Calculated properties

We ran rev-vdW-DF2 on thallium mercury sulfide (Tl2Hg3S4) (No. 15) and found that its unit cell dimension a is 11.681 Å, its cell length b is 6.758 Å, its c-axis lattice parameter is 13.205 Å and its lattice angle β is 114.86 degrees.
We ran HSE06+D3 on XA-type CoFe2Si and found that its net spin moment is 1.52 Bohr magnetons per atom. Experiment gives CoFe2Si (F-43m) a saturation moment per atom of 1.248 μB (inverse Heusler Xa (Hg2CuTi type)).
We ran MS2 on the Ho-Rh compound HoRh2 (No. 227) and found that its unit cell dimension a is 7.424 Å. In the lab, it shows a = 7.426 Å (C15 Cu2Mg type).
We ran r²SCAN+D4 on SrNa2GeS4 (No. 161) and found that its calculated energy band gap is 3.20 eV. In experiments on SrNa2GeS4 (R3c), the band gap is 3.8 eV (powder, optical absorption edge).